{"formula": "hexagonal Pd2Ge", "sg": "P-62m", "case": "+3% biaxial strain in the (0001) plane", "xc": "PET-OMAD-S (machine-learned potential)", "volume [Å³/atom]": 14.7}
{"formula": "Sn2GeSi5", "sg": "P-42m", "xc": "DFT-PBEsol", "volume [Å³/atom]": 23.6}
{"formula": "Ga₃AlSb₃As", "sg": "Amm2, no. 38", "xc": "MACE-MPA-0 (machine-learned potential)", "volume [Å³/atom]": 28.2}
{"formula": "GaAlBAs₃", "sg": "P3m1, no. 156", "case": "under biaxial strain of +1.6% in the (0001) plane", "xc": "SevenNet-0 (machine-learned potential)", "volume [Å³/atom]": 20.5}
{"formula": "Cs₂AgYCl₆", "sg": "Fm3̄m, no. 225", "case": "under biaxial strain of -2% in the (001) plane", "xc": "SevenNet-l3i5 (machine-learned potential)", "volume [Å³/atom]": 31.5}
{"formula": "NbC", "sg": "F4̄3m, no. 216", "case": "under uniaxial strain of -0.75% in the [111] direction", "experimental value": "unstrained NbC (Fm-3m): volume = 11.16 Å³/atom (diffraction)", "xc": "DFT-r2SCAN", "volume [Å³/atom]": 14.3}
{"formula": "CrPt₂CoO₄", "sg": "C2/m, no. 12", "xc": "SevenNet-0 (machine-learned potential)", "remark": "doubtful: it relaxed to a cell whose proportions differ from the given one's by over 8%", "volume [Å³/atom]": 11.9}
{"formula": "Na₃V₆N₁₁", "sg": "P4bm, no. 100", "case": "P = 2.5 GPa", "xc": "r²SCAN+rVV10", "volume [Å³/atom]": 13.1}
{"formula": "BaWO₃", "sg": "Pm3̄m, no. 221", "xc": "MS2", "volume [Å³/atom]": 13.1}
{"formula": "MgIn₂HfO₆", "sg": "P3̄m1, no. 164", "case": "under uniaxial strain of +1.5% in the [112̄0] direction", "xc": "DFT-PBEsol", "volume [Å³/atom]": 12.7}
{"formula": "zinc blende GaP", "experimental value": "volume = 20.24 Å³/atom (diffraction)", "xc": "DFT-r2SCAN", "volume [Å³/atom]": 20.6}
{"formula": "ZrSi₃C₂Ge₂", "sg": "Amm2, no. 38", "case": "P = 10 GPa", "xc": "DFT-PBEsol", "volume [Å³/atom]": 14.9}